Calculated properties

compound & symmetry & case & functional & remark & result & experiment \\
\hline
tetragonal CsFI & I4/mmm, no. 139 & compare: mixture & BEEF-vdW & relaxed again to a volume 15% larger than its try's & formation energy calculated with the BEEF-vdW functional -1.881 eV per atom; formation energy uncertainty from the BEEF-vdW ensemble 0.138 eV per atom; uncertainty in the energy above the competing-phase mixture 17 meV/atom; ensemble probability of stability against decomposition into its competing phases 56 % & - \\
Ca3Mn2Si3O12 & I41/a & - & r²SCAN+U & - & incompressibility 149 GPa & - \\
monoclinic cesium lutetium hafnium oxide CsLuHfO₄ & P2/c, no. 13 & - & HSE06 & - & calculated E_gap 5.00 eV & - \\
tetragonal copper magnesium oxide Cu₂MgO₂ & P4₁2₁2, no. 92 & - & HSE06 & - & cell volume per atom 12.3 Å³ per atom & - \\
Li2AuB2 & P-6m2 & - & r²SCAN & - & magnetic moment 0.00 μ_B/atom & - \\
monoclinic cobalt ruthenium chloride CoRuCl₆ & C2, no. 5 & - & r²SCAN+U & - & E_f -0.84 eV per atom & - \\
BaRh2Sb2 & P4/nmm & - & r²SCAN+rVV10 & - & mass per unit volume 8.51 g cm⁻³; cohesion energy 4.68 eV per atom; density of states at the Fermi energy 0.534 per eV per atom & - \\
Fe3GaAs & P-6m2 & - & r²SCAN & - & cell volume per atom 14.0 Å³ per atom & - \\
hexagonal strontium copper antimonide SrCuSb & P6₃/mmc, no. 194 & - & r²SCAN & - & mass per unit volume 5.79 g cm⁻³; decomposition energy (negative if stable) -55 meV/atom; cohesion energy 3.58 eV per atom & - \\
cubic FeNi intermetallic & Pm-3m, no. 221 & - & r²SCAN & - & cell volume per atom 11.5 Å³ per atom & FeNi (P4/mmm): volume 11.49 Å³/atom (diffraction) \\
cubic Y₃ScIn₄ intermetallic & Im-3m, no. 229 & - & PBE & - & magnetic moment 0.00 μ_B/atom & - \\
trigonal cesium lithium silver fluoride Cs₂LiAgF₆ & P-3m1, no. 164 & - & r²SCAN & - & E_f -2.36 eV per atom & - \\
NiAs-type nickel bismuthide & - & - & r²SCAN & - & E_f 0.02 eV per atom & formation enthalpy -7.7 kJ/mol (hexagonal, 298 K) \\
trigonal barium platinum osmium nitride Ba₂PtOsN₂ & P-3m1, no. 164 & - & r²SCAN+rVV10 & - & E_f -0.61 eV per atom & - \\
tetragonal MnNbO₆Sb & P4₂nm, no. 102 & - & r²SCAN+U & - & site magnetic moment (max.) 4.20 μ_B; μ_0M_s 0.00 T; energetic preference for ferromagnetism over the lowest-lying alternative ordering -2.6 meV per magnetic atom & - \\
trigonal B₂K₃Nb₃O₁₂ & P31m, no. 157 & - & r²SCANh & - & calculated direct band gap 3.82 eV; mass per unit volume 3.85 g cm⁻³; decomposition energy (negative if stable) -11 meV/atom & - \\
tetragonal erbium rhodium iridium silicide ErRhIrSi₂ & P4/nmm, no. 129 & - & PBE & - & incompressibility 171 GPa & - \\
tetragonal F₈GeSc₂ & P4/nmm, no. 129 & - & r²SCAN+rVV10 & - & E_f -3.66 eV per atom & - \\
monoclinic F₇K₃N₂O₆Sb₂ & C2/m, no. 12 & - & HSE06 & - & calculated E_gap 4.96 eV & - \\
RbAuCO3 & Cmmm & - & HSE06+D3 & - & calculated direct band gap 1.82 eV; mass per unit volume 5.97 g cm⁻³; decomposition energy (negative if stable) 39 meV/atom & - \\
orthorhombic cesium aluminum titanium oxide CsAlTiO₄ & Imm2, no. 44 & - & r²SCAN & - & mass per unit volume 3.50 g cm⁻³; decomposition energy (negative if stable) 13 meV/atom; cohesion energy 5.96 eV per atom & - \\
B2 calcium oxide & - & - & r²SCAN0 & - & calculated E_gap 5.58 eV & CaO (Fm-3m): band gap 7.0 eV \\
monoclinic cesium copper gold antimonide Cs₄CuAuSb₂ & C2/m, no. 12 & - & r²SCAN+rVV10 & - & magnetic moment 0.00 μ_B/atom & - \\
orthorhombic BrF₃K₂Pd & Pma2, no. 28 & - & HSE06 & - & calculated E_gap 3.28 eV & - \\